Simulation summary

At the DFT-PBE level, InSb-I shows a mean atomic volume of 36.9 Å^3/atom. Experiment gives it a volume of 33.85 Å³/atom (diffraction). According to DFT-PBEsol, RhCuAl2 in P4/mmm has a mean atomic volume of 13.2 Å^3/atom. At the DFT-r2SCAN level, Cd2AsP3 in C2 shows a mean atomic volume of 23.1 Å^3/atom. According to PET-OMat-S (machine-learned potential), bcc In has a mean atomic volume of 27.7 Å^3/atom. When In (I4/mmm) is measured, the volume is 26.02 Å³/atom (diffraction). At the DFT-PBE level, 4H-Ge in P6_3/mmc, #194 shows a mean atomic volume of 23.9 Å^3/atom. In experiments on Ge (Fd-3m), the volume is 22.63 Å³/atom (298 K, diffraction). At the DFT-PBE level, Ga3PN2 in Cmc2_1, #36 shows a mean atomic volume of 14.3 Å^3/atom. According to DFT-r2SCAN, TiTaNb2C4 in P4mm, #99 has a mean atomic volume of 11.0 Å^3/atom. At the DFT-PBEsol level, NbSiC2 in R3m shows a mean atomic volume of 12.1 Å^3/atom.